First-principles data

AgBSi (P63/mmc) (at 2.5 GPa) was studied in r2SCAN, where its theoretical energy band gap equals 0.00 eV. Within HSEsol, a two-dimensional structure of GeC is found to have a theoretical energy band gap of 2.85 eV. Within HSE06, orthorhombic potassium bismuth hafnium oxide (KBiHf₂O₆) (Amm2) is found to have a theoretical energy band gap of 4.95 eV. monoclinic indium gallium aluminum antimonide (InGa₂Al₃Sb₆) (Pm) was studied in PBE0@PBE, where its theoretical energy band gap equals 1.93 eV. ScTaB2 (Pmn21) (+1.5% biaxial strain in the (010) plane) was studied in PBEsol, where its theoretical energy band gap equals 0.00 eV. Within PBE, orthorhombic hafnium titanium silicide (HfTiSi₄) (Amm2) (under uniaxial strain of -0.5% in the [001] direction) is found to have a theoretical energy band gap of 0.00 eV. trigonal aluminum gallium nitride (AlGa₃N₄) (P3m1) was studied in HSE06@PBE, where its theoretical energy band gap equals 3.65 eV. When AlGa3N4 (alloy, P63mc) is measured, the band gap is 3.95 eV (film, 106 nm, 300 K, spectroscopic ellipsometry). Within LDA, orthorhombic cadmium tin magnesium oxide (CdSn₂MgO₄) (Pmm2) (6 GPa) is found to have a theoretical energy band gap of 0.00 eV.